DFT results

CdHgZnS3 (Imm2), (010) surface, 4.0 Å film by LDA -> E<sub>surf</sub> 0.4 J m-2
hexagonal RhB by PBE -> DOS near E<sub>F</sub> (about ±0.2 eV) 0.129 states/eV per atom
LiFeP (P4/nmm), (100) surface, 7.3 Å film by PBE (remark: doubtful: it includes the strain energy of another functional's geometry) -> E<sub>surf</sub> 1.6 J m-2
tetragonal Si<sub>3</sub>C<sub>2</sub>Ge(100) surface (#119), 4.9 Å thick film by PBE (remark: doubtful) -> DOS near E<sub>F</sub> (about ±0.2 eV) 0.336 states/eV per atom
W3MoS8 (Pmm2), neutral Mo-on-S antisite (site 3 of 4), 24-atom cell by PBE -> total magnetization of the cell 2 Bohr magnetons, maximum site-projected spin moment 2.100 Bohr magnetons
tetragonal Zr<sub>2</sub>N (#136) by PBE -> DOS near E<sub>F</sub> (about ±0.4 eV) 0.504 states/eV per atom
tetragonal CoF<sub>2</sub> (#136), neutral F monovacancy (VF), 24-atom supercell at -1.6% (001) epitaxial strain by PBEsol -> calculated highest occupied to lowest unoccupied eigenvalue gap 0.000 eV
rhombohedral Cd4SSeTe2 (R3m) by PBEsol -> enthalpy of formation -0.4 eV per atom
tetragonal ZrO<sub>2</sub>(100) surface (#137), 10.8 Å thick film by PBEsol -> ionization potential (IP) 5.8 eV
CuPt-ordered GaAlAs<sub>2</sub> (#160), neutral As monovacancy (VAs) (next to 1 Al and 3 Ga), 28-atom supercell, elemental reference states by PBE (remark: doubtful: it includes the strain energy of another functional's geometry) -> defect formation enthalpy ΔH<sub>f</sub> 3.2 eV
monoclinic WMoO<sub>4</sub>Br<sub>4</sub> (#6) by HSE06@PBE -> calculated band gap E<sub>g</sub> 2.1 eV
matlockite-type YOCl by PBEsol -> enthalpy of formation -3.3 eV per atom [observed: formation enthalpy -1020 kJ/mol, or -3.53 eV/atom (powder, 298 K, oxide melt drop solution calorimetry)]
InSb(110) surface, 7.0 Å thick film by r2SCAN -> EA 4.3 eV [observed: electron affinity 4.59 eV (single crystal, (110) face, photoelectric threshold minus gap)]
hexagonal diamond Si by PBEsol -> calculated widest gap in the density of states around E<sub>F</sub> 0.292 eV, calculated highest occupied to lowest unoccupied eigenvalue gap 0.292 eV [observed: band gap 1.2 eV (4-layer polytype, optical transmission)]
Li2O (Fm-3m), neutral O interstitial, 48-atom cell, Li-rich by SevenNet-l3i5+D3(BJ) (machine-learned potential) -> defect formation enthalpy ΔH<sub>f</sub> 7.6 eV
Heusler VMn<sub>2</sub>Al by PBE (remark: doubtful) -> DOS near E<sub>F</sub> (about ±0.2 eV) 0.698 states/eV per atom, average electron speed at the Fermi level 2.210 10⁵ m/s, spin polarisation near the Fermi level -96.08 %, maximum site-projected spin moment 1.445 Bohr magnetons [observed: ordered moment 1.5 μB (for Mn, give or take 0.3, by neutron diffraction)]
rhombohedral Ga<sub>4</sub>Al<sub>3</sub>As<sub>7</sub> (#160), Si replacing Al (SiAl) (site 2 of 3), 1/9 substitution by r2SCAN -> substitution energy E<sub>sub</sub> 2.2 eV
trigonal MgHg<sub>2</sub>S<sub>2</sub>Se(11-20) surface (#156), 8.5 Å thick film by PBE -> EA 4.6 eV
tetragonal Pd<sub>3</sub>Cu(100) surface (#139), 5.7 Å thick film by MEAM (force field) -> E<sub>surf</sub> 1.7 J m-2
monoclinic GeSi<sub>2</sub>O<sub>6</sub> (#5), Al replacing Si (AlSi), Al doping level: 25% by PBE -> unit cell dimension a 8.857 Å, unit-cell parameter b 5.118 Å, lattice parameter c 5.751 Å, ⟨d⟩ from the doped site to its 4 NNs 1.759 Å, relative change in mean atomic volume 5.972 %
monoclinic RuNiSi<sub>4</sub>(100) surface (#12), 12.4 Å thick film by PBE (remark: doubtful: it includes the strain energy of another functional's geometry) -> E<sub>surf</sub> 1.2 J m-2
InGa4As5 (R3m), Hg substituting for Ga (site 1 of 4), 1 in 16 by LDA (remark: doubtful) -> total magnetization of the cell 0.001 Bohr magnetons, maximum site-projected spin moment 0.000 Bohr magnetons
Ge5Si (I-4m2), (100) surface, 6.1 Å film, hydrogen-capped by PBE0@PBE -> ionization potential (IP) 5.4 eV
orthorhombic ReCoP(010) surface (#62), 3.8 Å thick film by PBEsol -> work function Φ 4.5 eV
orthorhombic ZrRuP, Hf replacing Zr (HfZr), Hf doping level: 12.5% by r2SCAN -> unit cell dimension a 6.440 Å, unit-cell parameter b 3.876 Å, lattice parameter c 7.314 Å, ⟨d⟩ from the doped site to its 11 NNs 2.853 Å, relative change in mean atomic volume -0.272 %
hexagonal CdS(11-20) surface, 4.1 Å thick film by PBEsol+D3(BJ) -> calculated direct band gap 2.606 eV [observed: bulk CdS (hexagonal, P63mc): band gap 2.53 eV]
gamma-CuI(110) surface (#216), 14.7 Å thick film by HSE03 -> ionization potential (IP) 5.4 eV [observed: CuI (F-43m): ionisation energy 5.2 eV]
Ni2GaSb (Pmn21), (100) surface, 7.3 Å film by PBE -> DOS near E<sub>F</sub> (about ±0.2 eV) 0.755 states/eV per atom
RuIr (P-3m1), (0001) surface, 8.6 Å film by r2SCAN -> DOS near E<sub>F</sub> (about ±0.2 eV) 0.846 states/eV per atom
monoclinic Ga<sub>3</sub>AlN<sub>4</sub> (#12) by PBE -> enthalpy of formation -0.3 eV per atom
Si3H, neutral H vacancy in a sheet, 32-atom cell by PBEsol -> vertical height h between the lowest and highest atoms 10.07 Å, average outward breathing displacement of the defect's nearest neighbours 0.056 Å, largest displacement magnitude among host-lattice atoms 0.056 Å
2H-MoS<sub>2</sub> (#194), neutral Mo on the S site (MoS), 24-atom supercell by rev-vdW-DF2 -> average outward breathing displacement of the defect's nearest neighbours -0.060 Å, largest displacement magnitude among host-lattice atoms 0.085 Å